Calculated properties

crystal, symmetry, case, theory, remark, result, lab value
indium aluminum antimonide In6AlSb7, "R3, #146", -, GGA-PBE, -, D_calc 5.244 g/cm^3; mean nearest-neighbor separation 2.808 Å; cell parameter a 12.29 Å; cell length c 11.38 Å; avg. NN distance at the In site (4 neighbors) 2.869 Å, -
lead aluminum niobium oxide Pb2AlNbO6, "P4/mmm, #123", -, GGA-PBEsol, -, D_calc 8.622 g/cm^3; mean nearest-neighbor separation 2.083 Å; cell parameter a 3.944 Å; cell length c 7.804 Å; avg. NN distance at the Pb site (12 neighbors) 2.786 Å, -
ZnN2O6, "Pa-3, #205", -4.5% (110) biaxial strain, GGA-PBEsol, -, D_calc 3.125 g/cm^3; mean nearest-neighbor separation 1.347 Å; distance from nitrogen to the closest atom in its first coordination shell 1.254 Å; distance from nitrogen to the furthest atom in its first coordination sphere 1.261 Å; strain component in the direction normal to (110) 4.864 %, -
intermetallic VIr3, "Pm-3m, #221", -, GGA-PBEsol, -, D_calc 19.05 g/cm^3; mean nearest-neighbor separation 2.684 Å; cell parameter a 3.796 Å; avg. NN distance at the Ir site (12 neighbors) 2.684 Å, a = 3.81 Å (diffraction)
Hf4CN3, "Pm-3m, #221", -1% (001) biaxial strain, r²SCAN, -, D_calc 13.83 g/cm^3; mean nearest-neighbor separation 2.248 Å; distance from nitrogen to the closest atom in its first coordination shell 2.248 Å; distance from nitrogen to the furthest atom in its first coordination sphere 2.280 Å; strain component in the direction normal to (001) 0.409 %, -
iron ditelluride, "P-3m1, #164", -, rev-vdW-DF2, not the ground state, D_calc 7.550 g/cm^3; mean nearest-neighbor separation 2.571 Å; cell parameter a 3.710 Å; cell length c 5.738 Å; avg. NN distance at the Fe site (6 neighbors) 2.571 Å, FeTe2 (Pnnm): density = 8.094 g/cm³ (300 K)
tantalum tungsten nitride TaW5N6, "P3m1, #156", -, r²SCAN, -, D_calc 13.70 g/cm^3; mean nearest-neighbor separation 1.986 Å; cell parameter a 2.943 Å; cell length c 19.14 Å; avg. NN distance at the W site (4 neighbors) 2.057 Å, -
molybdenum tungsten oxide MoWO5, "I4mm, #107", -, GGA-PBE, -, D_calc 4.777 g/cm^3; mean nearest-neighbor separation 1.875 Å; cell parameter a 5.255 Å; cell length c 9.058 Å; avg. NN distance at the Mo site (5 neighbors) 1.902 Å, -
BaSrHfSnO6, "P4/n, #85", -, r²SCAN, -, D_calc 7.383 g/cm^3; mean nearest-neighbor separation 2.195 Å; cell parameter a 5.803 Å; cell length c 8.257 Å, -
PtMoSeTe3, "P3m1, #156", -, rev-vdW-DF2, -, D_calc 8.565 g/cm^3; mean nearest-neighbor separation 2.678 Å; cell parameter a 3.555 Å; cell length c 13.33 Å; avg. NN distance at the Pt site (6 neighbors) 2.715 Å, -
Hf5S6Se4, P-3m1, P-3m1 order with 40% unlike pairs, PBE+D3(BJ), -, D_calc 6.858 g/cm^3; mean nearest-neighbor separation 2.575 Å; cell parameter a 3.650 Å; cell length c 29.39 Å, -
Al4TeSeS2, P3m1, -, rVV10, -, D_calc 3.095 g/cm^3; mean nearest-neighbor separation 2.469 Å; cell parameter a 3.799 Å; cell length c 16.25 Å; avg. NN distance at the Al site (4 neighbors) 2.501 Å, -
hafnium vanadium nitride Hf3VN4, "Imm2, #44", -, r²SCAN, -, D_calc 12.29 g/cm^3; mean nearest-neighbor separation 2.190 Å; cell parameter a 3.054 Å; cell length b 10.77 Å; cell length c 5.278 Å; avg. NN distance at the V site (6 neighbors) 2.181 Å, -
InVO4, Cmmm, -, GGA-PBE, -, D_calc 5.454 g/cm^3; mean nearest-neighbor separation 1.925 Å; cell parameter a 6.663 Å; cell length b 6.935 Å; cell length c 3.028 Å; avg. NN distance at the In site (6 neighbors) 2.163 Å, InVO4 (phase not stated): density = 4.61 g/cm³ (crystalline phase)
Pb2Si3CGe4, "R3m, #160", -, GGA-PBEsol, -, D_calc 5.951 g/cm^3; mean nearest-neighbor separation 2.327 Å; cell parameter a 3.927 Å; cell length c 50.21 Å; avg. NN distance at the Pb site (4 neighbors) 2.651 Å, -
Ba3CaAs2O, "P4/mmm, #123", -, GGA-PBE, -, D_calc 4.006 g/cm^3; mean nearest-neighbor separation 2.754 Å; cell parameter a 4.632 Å; cell length c 11.94 Å; average first-shell bond length around the As site 2.765 Å, -